First-principles data

(001)-oriented ZnAl<sub>2</sub> surface [No. 71], 8.5 Å film by PBEsol => calculated bandgap energy 0.00 eV
Sc<sub>2</sub>TiRu<sub>3</sub> [No. 164] by PBE => calculated bandgap energy 0.00 eV
Sn<sub>5</sub>Ge<sub>3</sub>Si<sub>2</sub> [No. 8], aluminum on the germanium site (next to 2 Si and 2 Sn), 16.7% Al by PBE => lattice parameter along the a axis 14.42 angstrom, lattice parameter b 4.294 angstrom, lattice constant c 10.69 angstrom, mean dopant–neighbour distance over the 4 closest atoms 2.597 angstrom, change in average atomic volume 0.015 %
monoclinic Mo3ReS5Se3 [Pm], selenium-site phosphorus (site 2 of 3), sublattice concentration 1/6 by PET-OMAD-S (machine-learned potential) (remark: doubtful: it includes the strain energy of another functional's geometry) => energy of substitution 0.23 eV
HfZrTiMoSi8 [P2] by PBEsol (remark: doubtful: it includes the strain energy of another functional's geometry) => mixing energy relative to Zr<sub>2</sub>TiMoSi<sub>8</sub> and Hf<sub>2</sub>TiMoSi<sub>8</sub> in the P2 structure 0.592 meV atom⁻¹
alpha-germanium monoselenide, free-standing 2D crystal, 3 layers by PBE0@PBE => calculated bandgap energy 2.03 eV [expt.: GeSe (Pnma): band gap 1.26 eV (nanostructure, 4 layers, diffuse reflectance)]
CoNiCu [I4mm] by PBEsol => mean density of states in a window of roughly ±0.4 eV centred on E<sub>F</sub> 0.981 states/eV per atom, spin polarization P close to the Fermi level -61.33 %, maximum site-projected spin moment 1.678 Bohr magnetons
hexagonal argentous oxide [No. 164], neutral missing silver atom, 27-atom cell, O-rich by r²SCAN => formation energy E<sub>f</sub> 1.47 eV
In<sub>5</sub>AlN<sub>6</sub> [No. 115], carbon on the nitrogen site (site 3 of 3), 8.33% C by PBEsol (remark: doubtful: the moment doesn't fit the electron count, so bands are partly filled on this k-mesh) => total spin magnetic moment of the cell 0.697 Bohr magnetons, maximum site-projected spin moment 0.172 Bohr magnetons
BiSbSe2Te [R3m], sheet, 2 layers by optB86b-vdW => VBM depth below vacuum 5.47 eV
CdHgS2 [R3m], (11-20) surface, 8.3 Å film by LAK (remark: doubtful: it includes the strain energy of another functional's geometry) => E<sub>surf</sub> 0.38 J/m^2
(11-20)-oriented CdHgTe<sub>2</sub> surface [No. 156], 9.2 Å film by LDA (remark: doubtful: it includes the strain energy of another functional's geometry) => E<sub>surf</sub> 0.27 J/m^2
(010)-oriented MgZn<sub>3</sub>O<sub>4</sub> surface [No. 8], 6.6 Å film by PBE => VBM depth below vacuum 5.92 eV
(010)-oriented Na<sub>2</sub>MnCl<sub>4</sub> surface [No. 55], 12.0 Å film by PBE => VBM depth below vacuum 5.73 eV
In<sub>3</sub>AsSb<sub>2</sub> [No. 8], neutral missing antimony atom, 30-atom cell by PBE => mean outward displacement of first-shell atoms from the defect site -0.106 angstrom, largest atomic shift in the host crystal 0.714 angstrom
(11-20)-oriented Sn<sub>2</sub>CGe surface [No. 160], 7.9 Å film by PBE => calculated bandgap energy 0.18 eV